| Formula | Space group | System | experimental value | Method | Remark | Result |
|---|---|---|---|---|---|---|
| Pb₂ZnO₃ | P4mm | - | - | rev-vdW-DF2 | - | average volume per atom 17.9 Å^3/atom |
| KScZr₂O₆ | I-42m | - | - | DFT-PBEsol | doubtful | m_e* 1.99 mₑ |
| one-dimensional long-period superstructure PdCu3 | P4/mmm | at 3 GPa | - | WC | - | N(E) within ~0.4 eV of E_F 0.301 states/eV per atom |
| K₆FeBi₅ | Pmmn | - | - | DFT-PBE | - | average volume per atom 42.0 Å^3/atom |
| CsCl-type LaIn | Pm-3m | - | - | DFT (LDA) | - | average volume per atom 28.6 Å^3/atom |
| Ba4Zr2SnPbO12 | I4/mmm | +2.25% shear strain between [110] and [001] | - | HSEsol | - | theoretical direct band gap 2.647 eV |
| AlP | P63/mmc | - | - | DFT-PBE | - | N(E) within ~0.2 eV of E_F 0.149 states/eV per atom |
| 3R-gallium selenide | - | - | GaSe (P63/mmc): volume 24.24 Å³/atom (diffraction) | rVV10 | - | average volume per atom 25.6 Å^3/atom |